Calculated properties

Q: What does PBE+U give for BCrO₄Sr [Ccc2]?
A: The cell volume per atom is 15.8 Å3/atom.

Q: What does DFT-r2SCAN give for TaRuIrCo [Pmmm] (-1% biaxial strain in the (100) plane)?
A: The cell volume per atom is 13.7 Å3/atom.

Task: estimate the DFT-r2SCAN result for ordered NbW₀.₇₅Mo₀.₂₅ [Pm] (-3% biaxial strain in the (001) plane).
Answer: DOS near E_F (about ±0.2 eV) 0.559 states/eV per atom, E_strain 26.78 meV per atom and average in-plane normal stress (+ tensile, − compressive) -9.136 GPa

Task: estimate the PBE+D4 result for AlIn₂NSb₂ [P3m1].
Answer: bulk modulus B 54 GPa

Q: What does PET-MAD-S 1.6 (machine-learned potential) give for AgHO₆V₂ [R3]?
A: The lowest zone-centre optic mode frequency (negative when imaginary) is -1498 cm^-1.

Q: What does DFT (LDA) give for lanthanum vanadium trioxide [Pm3̄m]?
A: The theoretical band gap E_g is 0.00 eV.
As measured, LaVO3 (Pnma) has a band gap of 1.1 eV (optical spectroscopy).

Task: estimate the GFN1-xTB (tight binding) result for Al₄As₂NP [Cm].
Answer: Voigt–Reuss–Hill shear modulus 32.51 GPa, Hill-averaged Young's modulus 84.54 GPa, Hill-averaged Poisson ratio 0.300, estimated Vickers hardness (empirical correlation) 4.909 GPa, longitudinal sound velocity v_l (polycrystalline) 5.846 km s⁻¹ and transverse wave speed c_T in a polycrystalline solid 3.123 km s⁻¹

Task: estimate the HSE03 result for ordered Sn₀.₅Ge₀.₂₅Si₀.₂₅O₂ [Cmm2].
Answer: theoretical band gap E_g 2.73 eV

Q: What does r2SCAN+D3(BJ) give for ordered Mg₀.₆Zn₀.₄O [R3̄m]?
A: The average electron effective mass is 0.33 m0.

Task: estimate the DFT-PBEsol result for FeNiPt₂ [P4/mmm] (-2% uniaxial strain along [001]).
Answer: DOS near E_F (about ±0.2 eV) 0.864 states/eV per atom, avg. Fermi velocity v_F 3.524 10⁵ m/s, spin polarisation in the vicinity of the Fermi level -53.41 %, largest single-site spin moment (m_max) 3.092 μ_B, E_strain 3.130 meV per atom and uniaxial stress σ (positive in tension) -3.653 GPa

Task: estimate the PET-OMat-S (machine-learned potential) result for GaAlNP [R3m] (at 2.5 GPa) (remark: without LO-TO splitting).
Answer: highest phonon wavenumber at q = 0 (without LO–TO splitting) 527 cm^-1

Q: What does DFT-PBEsol give for As₄Li₇Mn [P4̄2m]?
A: The theoretical band gap E_g is 0.00 eV.

Task: estimate the HSE06@PBE result for Cd₂Se₃Zn [I4̄m2].
Answer: theoretical band gap E_g 1.53 eV
Measurements on Cd2Se3Zn (alloy, P63mc) find a band gap of 1.99 eV (295 K, photoluminescence).

Task: estimate the DFT (LDA) result for elemental antimony [Pm3̄m].
Answer: DOS near E_F (about ±0.2 eV) 0.470 states/eV per atom and avg. Fermi velocity v_F 16.09 10⁵ m/s

Task: estimate the SevenNet-l3i5 (machine-learned potential) result for Al₂LuO₆Sc [P3̄m1].
Answer: cell volume per atom 11.0 Å3/atom

Q: What does DFT-PBEsol give for ordered Ge₁.₅Si₁.₅N₄ [R3] (-1% biaxial strain in the (10-10) plane)?
A: The unit-cell parameter c is 5.698 angstrom, the crystallographic density D_x is 4.773 g/cm³, the nearest-neighbor distance averaged over all atoms is 1.759 angstrom, the minimum first-shell distance around N is 1.727 angstrom, the first-shell N bond distance (max.) is 1.850 angstrom and the out-of-plane strain normal to (101̄0) is 0.716 %.

Task: estimate the HSE06@PBE result for wurtzite AlN [P63mc] (-0.5% biaxial strain in the (0001) plane).
Answer: theoretical minimum direct band gap 5.649 eV
Experimentally, unstrained AlN (wurtzite, P63mc) has a band gap of 6.1 eV (single crystal, 1.7 K, optical reflectance plus estimated exciton binding energy).

Q: What does GFN1-xTB (tight binding) give for CGeSi₄ [Imm2]?
A: The lowest zone-centre optic mode frequency (negative when imaginary) is 104.8 cm^-1.

Task: estimate the DFT-r2SCAN result for a sheet of In4Se3S.
Answer: cell parameter a 3.997 angstrom, cell length b 6.919 angstrom, nearest-neighbor distance averaged over all atoms 2.606 angstrom and thickness between the outermost atoms 5.373 angstrom

Task: estimate the DFT-PBE result for ordered InTe₀.₅S₀.₅ [Fmmm] (+1% biaxial strain in the (100) plane).
Answer: E_strain 0.679 meV per atom and average in-plane normal stress (+ tensile, − compressive) 0.371 GPa

Task: estimate the DFT-PBE result for tetrataenite (FeNi).
Answer: cell volume per atom 11.3 Å3/atom
When it is measured, the volume is 11.49 Å³/atom (diffraction).

Q: What does DFT-PBEsol give for AsCa₃Cl₃ [Pm3̄m]?
A: The bulk modulus B is 41 GPa.

Q: What does PBE+D3(BJ) give for 1T-tantalum(IV) sulfide [P3̄m1]?
A: The in-plane ρλ product is 9.660 10⁻¹⁶ Ω m² and the ρλ along the c-axis is 33.95 10⁻¹⁶ Ω m².

Task: estimate the rev-vdW-DF2 result for Ge2Sc2O5 [P-3m1] (on the lattice of Ge2Ga2O5).
Answer: theoretical band gap E_g 0.42 eV

Task: estimate the vdW-DF-cx result for Mg6SiSnGe [Imm2] (remark: doubtful: the gap is so narrow that the bands may be crossed or inverted).
Answer: theoretical band gap E_g 0.06 eV

Task: estimate the rVV10 result for Li4Fe4As3Bi [P4mm] (no spin).
Answer: DOS near E_F (about ±0.4 eV) 0.673 states/eV per atom

Q: What does DFT-r2SCAN give for delta-tungsten mononitride [P6̄m2] (-0.5% uniaxial strain along [1-100])?
A: The DOS near E_F (about ±0.2 eV) is 0.495 states/eV per atom, the avg. Fermi velocity v_F is 7.287 10⁵ m/s, the E_strain is 0.449 meV per atom and the uniaxial stress σ (positive in tension) is -2.576 GPa.

Task: estimate the DFT-PBEsol result for an ultrathin sheet of O₆ReW (on the lattice of WMoO6) (remark: doubtful).
Answer: work function φ 6.94 eV

Q: What does PBE0 give for zinc-blende InP [F-43m] (+1.6% uniaxial strain along [001])?
A: The theoretical band gap E_g is 1.93 eV.
Measurements on unstrained InP (sphalerite, F-43m) find a band gap of 1.35 eV (at Γ).

Q: What does optB88-vdW give for ZnGeS2 [P4mm] (on the lattice of ZnSnS2) (remark: doubtful)?
A: The DOS near E_F (about ±0.2 eV) is 0.131 states/eV per atom.

Q: What does B3PW91 give for ordered Ge₀.₆₂₅Si₀.₃₇₅ [R3m]?
A: The theoretical minimum direct band gap is 1.709 eV.

Task: estimate the mBJ result for hafnium orthosilicate [Cmmm].
Answer: theoretical minimum direct band gap 3.642 eV